Computed values

hcp ruthenium metal was studied in HSEsol, where its unit cell dimension a equals 2.666 angstrom and its c-axis length equals 4.207 angstrom. Measurements on Ru (P63/mmc) find a = 2.7, c = 4.28 Å (hcp). Within MS2, Na$_{7}$Co$_{2}$O$_{6}$ (space group C2/c, #15) (remark: in its own antiferromagnetic order) is found to have a net spin moment of 0.00 μB per atom. Within PET-OMat, Reuss's bound at 300 K, on a structure that the potential relaxed and DFT didn't, γ-CuBr (space group F-43m) is found to have a K$_{0}$ of 43 GPa. Measurements on it find a bulk modulus of 36.6 GPa (powder, high-pressure neutron diffraction). Within OFR2, cadmium tetraphosphide (space group P2$_{1}$/c, #14) is found to have a volume per atom of 20.3 Å³/atom. Measurements on it find a volume of 20.67 Å³/atom (diffraction). fluorite-type strontium dichloride was studied in PBE+D3, where its static dielectric constant κ equals 7.8. Experimentally, it has a static permittivity of 9.19 (298 K). Ba$_{3}$Bi$_{2}$TeO$_{9}$ (space group P$\bar{3}$c1, #165) was studied in rev-vdW-DF2, where its unit cell dimension a equals 6.230 angstrom and its c-axis length equals 14.809 angstrom. In the lab, Ba3Bi2TeO9 (P-3c1) shows a = 6.183, c = 14.864 Å (diffraction). Within revTPSS, cubic lanthanum(III) oxide is found to have a volume per atom of 18.4 Å³/atom. In experiments on it, the volume is 18.62 Å³/atom (diffraction). rock-salt AgBr (space group Fm-3m) was studied in revPBE, where its C$_{33}$ equals 37.8 GPa, its C$_{44}$ equals 7.6 GPa and its C$_{66}$ equals 7.6 GPa. Measurements on it find a C44 of 7.2 GPa (single crystal, 293 K, ultrasonic). Within GGA-PBEsol, zircon-type LuVO4 (space group I41/amd) is found to have a volume per atom of 12.7 Å³/atom. In the lab, it shows a volume of 12.80 Å³/atom (298 K, diffraction). iron(II) aluminate spinel was studied in HSE06+D3 (remark: D3 may have made this false; near a switch in D3), where its C$_{33}$ equals 282 GPa, its C$_{44}$ equals 124 GPa and its C$_{66}$ equals 124 GPa. As measured, it has a C44 of 133.5 GPa (hercynite, spinel, single crystal, 298 K). B3 aluminium antimonide was studied in MACE-MPA-0 (a learned potential that was trained on PBE), at its own relaxed structure and not DFT's, where its volume per atom equals 29.9 Å³/atom. Measurements on it find a volume of 28.86 Å³/atom (diffraction). Ba$_{2}$BiFeS$_{5}$ (space group Pnma, #62) was studied in r²SCAN, where its calculated bandgap energy equals 1.38 eV. As measured, it has a band gap of 1.28 eV (orthorhombic Pnma, powder, UV-vis-NIR absorption).